Task: estimate the LAK result for wurtzite BN (+2% (101̄0) biaxial strain).
Answer: minimum optical phonon frequency ω_min at the Γ point (imaginary modes negative) 486.5 cm-1

Q: What does PBEsol give for La₂Zr₂O₇ (Fd3̄m, no. 227) (-3% strain applied along the [110] axis)?
A: The strain energy is 9.734 meV atom⁻¹ and the tension-positive uniaxial stress is -7.258 GPa.

Q: What does PW91 give for KCrSe2 (R-3m) (+1% biaxial strain in the (0001) plane)?
A: The net spin moment is 0.8 μ_B/atom.
As measured, unstrained KCrSe2 (R-3m) has a saturation moment per atom of 0.6825 μB (in a saturating field, 2 K, vibrating-sample magnetometry).

Q: What does PBE give for NaZnHBr₂ (Pmmm, no. 47) (at 5 gigapascals)?
A: The hole eff. mass (directional harmonic avg.) is 0.799 m₀.